Formula & Symmetry & Theory & Result & lab value \\
\hline
ZrHf2C3 & C2/m & LDA & DOS within ~0.4 eV of E_F 0.154 states/eV per atom & - \\
alpha-cristobalite silicon dioxide & P4_12_12 & PBE+D3(BJ) & K_0 21 GPa & bulk modulus 16.4 GPa (single crystal, Brillouin scattering) \\